DFT results

We ran SevenNet-l3i5 (machine-learned potential) on PdAu2Sn4 (space group R-3m, rhombohedral) and found that its Hill shear modulus is 9.18 GPa, its Hill-averaged Young's modulus is 26.44 GPa, its C11 is 85.25 GPa, its C12 is 62.45 GPa, its C13 is 68.80 GPa and its C33 is 83.71 GPa.

We ran PBEsol on Cd2SnGeP4 (space group Ama2, orthorhombic) and found that its average DOS within approximately ±0.4 eV of the Fermi level is 0.175 states/eV per atom.

We ran MACE-MPA-0 (machine-learned potential) on SrPbTeO6 (space group P312, trigonal) and found that its bulk elastic modulus is 79 GPa.

When copper chromium disulfide (space group P63/mmc, hexagonal) is calculated with MACE-MPA-0 (machine-learned potential), the Hill shear modulus is 23.57 GPa, the Hill-averaged Young's modulus is 64.06 GPa, the C11 is 97.40 GPa, the C12 is 41.86 GPa, the C13 is 52.95 GPa and the C33 is 255.9 GPa.

When Au3Cu7 (space group C2/m, monoclinic) (+2.4% [100] uniaxial strain, lateral dimensions fixed) is calculated with r2SCAN, the average DOS within approximately ±0.2 eV of the Fermi level is 0.279 states/eV per atom and the uniaxial stress (tension positive) is 4.908 GPa.

We ran MACE-MPA-0 (machine-learned potential) on In4BiAs2Sb (space group C2, monoclinic) and found that its transverse elastic wave velocity in the polycrystal is 1.625 km/s and its Debye temperature (elastic) is 167.9 K.

When TaNbPdTe6 (space group Cm) is calculated with MS-B86bl, the average DOS within approximately ±0.2 eV of the Fermi level is 0.290 states/eV per atom.

We ran r2SCAN on monoclinic gadolinium niobate (+2% equibiaxial strain in (001)) and found that its total magnetic moment per atom is 1.2 μ_B/atom.

We ran MACE-MPA-0 (machine-learned potential) on Gd3ZrO (space group P-4m2) and found that its Hill shear modulus is 44.82 GPa, its Hill-averaged Young's modulus is 114.0 GPa, its isotropic Poisson ratio (VRH) is 0.271, its longitudinal wave speed c_L in a polycrystal is 4.159 km/s, its transverse elastic wave velocity in the polycrystal is 2.330 km/s and its Debye temperature (elastic) is 270.4 K.

We ran PBEsol on chalcostibite CuSbS2 (space group Pnma) (-2.4% uniaxial strain along [010]) and found that its cell volume per atom is 20 A^3/atom. Experimentally, unstrained CuSbS2 (Pnma) has a volume of 20.70 Å³/atom (diffraction).

We ran PBEsol on NbMoAuAl5 (space group Pmm2, orthorhombic) and found that its formation energy is -0.4 eV atom⁻¹.

We ran HSE06 on PdNiCuSb (space group Pmmm, orthorhombic) and found that its bulk elastic modulus is 146 GPa.

When t-lanthanum vanadate (+0.75% equibiaxial strain in (001)) is calculated with CHGNet 0.3.0 (machine-learned potential), the cell volume per atom is 16 A^3/atom. Measurements on unstrained LaVO4 (P21/c) find a volume of 13.90 Å³/atom (293 K, diffraction).

We ran PBEsol on Li2BeSiTe4 (space group P1, triclinic) and found that its cell volume per atom is 28 A^3/atom.

We ran r2SCAN on MnFeSn (space group Pnma, orthorhombic) and found that its average DOS within approximately ±0.4 eV of the Fermi level is 0.456 states/eV per atom, its spin polarisation of the electronic states near the Fermi level is -39.72 % and its largest on-site spin moment is 3.765 Bohr magnetons.

We ran HSE06 on SrRuFeO6 (space group P-31c, trigonal) (-4.5% equibiaxial strain in (0001)) and found that its perpendicular strain ε_⊥ along the (0001) normal is 4.403 %.

When barium nickelate (space group Pm-3m, cubic) is calculated with HSE06 (remark: doubtful), the cell volume per atom is 12 A^3/atom. In the lab, BaNiO3 (P63mc) shows a volume of 13.20 Å³/atom (diffraction).

When PdAl6 (space group P4/mmm, tetragonal) is calculated with LDA+SOC, the cell volume per atom is 16 A^3/atom.

We ran PBEsol on Cd2Zn3S3Se2 (space group R3m, rhombohedral) (uniaxial strain ∥ [0001]: +0.8%) and found that its elastic strain energy is 0.365 meV per atom and its uniaxial stress (tension positive) is 0.748 GPa.

When PbFBr (space group P4/nmm) is calculated with WC (remark: doubtful: it includes the strain energy of another functional's geometry), the formation energy is -1.7 eV atom⁻¹.

When IrPd8 (space group I4/mmm, tetragonal) is calculated with SevenNet-0 (machine-learned potential), the softest optical mode frequency at q = 0 (negative if unstable) is 77.76 cm^-1.

We ran r2SCAN on Ca5MgIr2O12 (space group P1, triclinic) and found that its cell volume per atom is 13 A^3/atom.

When C2Cl4N3As (space group Cmcm, orthorhombic) is calculated with LDA, the directionally averaged hole effective mass (harmonic mean) is 1.446 m0.

We ran r2SCAN on Ga6N2P3As (space group P3m1, trigonal) (under +3% shear between [1-100] and [0001]) and found that its elastic strain energy is 2.522 meV per atom and its τ is 1.509 GPa.